DFT results

We ran PET-OMAD-S (machine-learned potential) on MgAl2B6 (space group R-3m, no. 166) and found that its ΔEf is -0.10 eV per atom.
When orthorhombic MoB ((100)-plane biaxial strain: +3.6%) is calculated with rev-vdW-DF2, the atomic volume is 10.9 Å³/atom. Experiment gives unstrained MoB (I41/amd) a volume of 10.23 Å³/atom (diffraction).